Simulation summary

## Al5N2Sb2As (C2)
DFT (PBEsol) results
mean distance between the Al site and its first-shell neighbors: 1.955 Å

## ordered SnS0.5Se1.5 (P-6m2), on the lattice of W2SSe3
DFT-LDA results
remark: doubtful
density of states within about 0.4 eV of the Fermi energy: 0.594 states/eV per atom

## Zn7S4Se3 (R3m), -1.2% biaxial strain in the (0001) plane
Stillinger-Weber (force field) results
E(ε) − E(0): 2.585 meV per atom
average in-plane stress (tensile positive): -1.671 GPa

## ordered Cd0.5Zn1.5SnO4 (Imm2)
MACE-MPA-0 (machine-learned potential) results
G_VRH: 46.87 GPa
Hill Young's modulus E_H: 126.0 GPa

## silver tungstate (Fd-3m)
DFT (PBEsol) results
electron band mass: 0.58 m_e

## TiTaMo4 (Amm2)
DFT (PBE) results
maximum first-shell bond length around titanium: 3.208 Å

## Sb2Se2Te (R3m)
rev-vdW-DF2 results
enthalpy of formation: -0.23 eV/atom

## Sc5NiSb3 (P63/mcm)
DFT (PBEsol) results
calculated E_gap: 0.00 eV

## ordered In0.375Al0.625As (Cm)
PET-OMat-S (machine-learned potential) results
volume per atom: 25.6 A^3/atom

## ordered In0.5Ga0.5Sb (P3m1), +5.4% shear strain between [1-100] and [0001]
SevenNet-l3i5 (machine-learned potential) results
E(ε) − E(0): 3.689 meV per atom
shearing stress: 0.659 GPa

## ordered Ge0.5Si0.5C (P3m1), +1.2% biaxial strain in the (11-20) plane
DFT (PBEsol) results
calculated minimum direct band gap: 3.519 eV

## AgSrAs (P42/mmc)
DFT (PBEsol) results
calculated minimum direct band gap: 0.659 eV

## CaHI (P63/mmc)
DFT (PBEsol) results
calculated E_gap: 2.58 eV

## 6H hexagonal perovskite Ba3Cr2MoO9
PBE+U results
highest spin moment of any atom: 2.860 μB

## hafnium disulfide (P63mc)
DFT-LDA results
volume per atom: 21.1 A^3/atom

## copper gallium oxide (Cmc21), at 10 GPa
DFT (PBEsol) results
remark: doubtful
density of states within about 0.2 eV of the Fermi energy: 0.076 states/eV per atom

## β-chromium phosphate, +1.5% biaxial strain in the (001) plane
r2SCAN meta-GGA results
remark: not the ground state
maximum first-shell bond length around phosphorus: 1.585 Å
lattice strain perpendicular to the (001) planes: -1.196 %

## Ge3Hf3N8 (P-6), -3% biaxial strain in the (0001) plane, other dimensions held
DFT (PBE) results
orientationally averaged effective hole mass (harmonic average): 1.428 m_e
E(ε) − E(0): 25.55 meV per atom
average in-plane stress (tensile positive): -8.405 GPa

## calcium magnesium nitride (P-3m1)
r2SCAN meta-GGA results
bulk modulus K: 112 GPa

## In3AlN3As (Pmmm)
PET-MAD-S 1.6 (machine-learned potential) results
enthalpy of formation: 0.10 eV/atom

## Rb4VS4 (P-43m)
DFT (PBE) results
enthalpy of formation: -1.04 eV/atom

## CoNiSi2 (Pmn21)
PET-OMat-S (machine-learned potential) results
volume per atom: 11.9 A^3/atom

## cubic perovskite barium zirconate, at 4 GPa
r2SCAN meta-GGA results
longitudinal wave velocity of the polycrystalline aggregate: 7.143 km s⁻¹
shear sound speed (polycrystalline): 4.103 km s⁻¹
Debye temperature derived from elastic moduli: 556.0 K
observed: BaZrO3 (Pm-3m) at ambient pressure: Debye temperature 544 K (from elastic constants, ultrasonic pulse echo)

## YIn2AlN4 (P2/m)
DFT-LDA results
lowest zone-center optical phonon frequency (negative if imaginary): -98.06 cm^-1

## Ag3NiAl4 (R3)
PET-OMat-S (machine-learned potential) results
bulk modulus K: 102 GPa

## GeSi2O6 (C222)
DFT (PBEsol) results
calculated minimum direct band gap: 4.375 eV

## InBAs2 (R3m)
DFT (PBE) results
calculated E_gap: 0.00 eV

## ZrMn6Sn6 (P6/mmm)
r2SCAN meta-GGA results
highest spin moment of any atom: 2.653 μB
observed: ordered moment 2.11 μB (for Mn, at 2 K, by neutron diffraction)

## Ga2AlPAs2 (Imm2), +0.5% biaxial strain in the (001) plane
DFT (PBE) results
maximum first-shell bond length around phosphorus: 2.409 Å
lattice strain perpendicular to the (001) planes: -0.439 %

## ordered Si2.5Ge0.5N4 (Pm), -1.2% uniaxial strain along [010]
GFN1-xTB (tight binding) results
electron band mass: 0.89 m_e

## ScYN2 (P3m1)
SevenNet-0 (machine-learned potential) results
lowest zone-center optical phonon frequency (negative if imaginary): 196.4 cm^-1

## GaB3N2P2 (Cm)
r2SCAN+D3(BJ) results
remark: doubtful: it includes the strain energy of another functional's geometry
enthalpy of formation: -0.30 eV/atom